Calculated properties

chromium antimony triselenide (No. 62)
functional: HSE
calculated energy gap: 1.2 eV
lab value: band gap 0.7 eV (polycrystal, resistivity against temperature)

LiAg5Br6 (P3m1)
functional: r2SCAN+D4
calculated energy gap: 1.4 eV

AlO21Si6Y5 (No. 5)
functional: PBE0
calculated energy gap: 7.3 eV

K2Te3Zr (No. 12)
functional: HSE
calculated energy gap: 1.7 eV

C9La4 (No. 220)
functional: HSE
calculated energy gap: 1.1 eV

AgLu11O28Ta4 (No. 5)
functional: r2SCANh
calculated energy gap: 1.5 eV

Si16C15N (Pm)
functional: DD-r2SCANH
calculated energy gap: 1.4 eV

Pt2RbRhSe6 (No. 162)
functional: HSE
calculated energy gap: 1.8 eV

AgAlSe4Sn (No. 82)
functional: HSE
calculated energy gap: 2.2 eV
lab value: AgAlSe4Sn (tetragonal): band gap 1.85 eV

magnesium selenide (No. 194)
functional: DD-r2SCANH with spin-orbit coupling
calculated energy gap: 3.8 eV
lab value: MgSe (zinc blende, F-43m): band gap 4.05 eV (300 K)

Be3Se4Zn (No. 215)
functional: HSE
calculated energy gap: 3.6 eV

AcB6 (No. 221)
functional: GGA-PBEsol
calculated energy gap: 0.0 eV

AgCl2S4Sc3 (No. 1)
functional: HSE
calculated energy gap: 2.6 eV

Cd14GeTe16 (No. 121)
functional: HSE
calculated energy gap: 1.5 eV

AsMo3NbW10 (No. 129)
functional: r²SCAN
calculated energy gap: 0.0 eV

Mg3ZnO4 (Pmn21)
functional: HSE
calculated energy gap: 4.5 eV

Ba7Hf6Nb2O24 (R-3m)
functional: HSE
calculated energy gap: 4.4 eV

Au2Ba4Br (No. 166)
functional: r2SCAN+rVV10
calculated energy gap: 0.0 eV

AuCs3I2 (No. 164)
functional: HSE
calculated energy gap: 3.8 eV

H4INO4 (No. 88)
functional: HSE06+D3
calculated energy gap: 4.7 eV

AgInS4Zn2 (No. 82)
functional: an optimally tuned hybrid with spin-orbit coupling
calculated energy gap: 2.5 eV
lab value: Ag0.5In0.5ZnS2 (alloy): optical gap 1.95 eV (solid solution of ZnS and AgInS2)

RbS2Tb (No. 166)
functional: HSE
remark: 4f levels left out
calculated energy gap: 3.2 eV

Cd3InLiMgS9Zn3 (No. 6)
functional: HSE
calculated energy gap: 2.6 eV

ordered Cs0.5Rb0.5Se (No. 26)
functional: HSE
calculated energy gap: 2.2 eV